Computed values

| formula | space group | method | volume [Å³ per atom] | observed |
|---|---|---|---|---|
| CsK3Se6 | Cm | DFT-LDA | 29 | - |
| ordered In0.75Al0.25N | #12 | GFN1-xTB (tight binding) | 13 | - |
| ordered Hf0.2Ti0.8N | #71 | PET-MAD-S 1.6 (machine-learned potential) | 10 | - |
| ordered Al0.125Ga0.875N | #216 | DFT (PBE) | 12 | - |
| Fe2Re2HfCd | #6 | MACE-MPA-0 (machine-learned potential) | 16 | - |
| Hg3CdZn2S3Te3 | #8 | Stillinger-Weber (force field) | 27 | - |
| Al4TaTi | #10 | DFT-LDA | 15 | - |
| In3Ni | #12 | PET-OMat-S (machine-learned potential) | 22 | - |
| Na2KSbS4 | #121 | DFT (PBEsol) | 24 | - |
| Pt6SiGe2 | #174 | DFT (PBEsol) | 15 | - |
| WK2BrCl5 | #107 | r2SCAN meta-GGA | 27 | - |
| LiF | - | PET-OMat-S+D3(BJ) (machine-learned potential) | 8 | volume = 8.17 Å³/atom (diffraction) |
| ordered Sc0.6Al0.4N | #71 | DFT (PBE) | 10 | - |
| wurtzite SiC | - | r2SCAN meta-GGA | 10 | volume = 10.34 Å³/atom (diffraction) |
| Te | #221 | MACE-MPA-0 (machine-learned potential) | 33 | Te (P3121): volume = 33.99 Å³/atom (diffraction) |
| CdCl2 | R-3m | PBEsol+D3 | 23 | volume = 24.94 Å³/atom (diffraction) |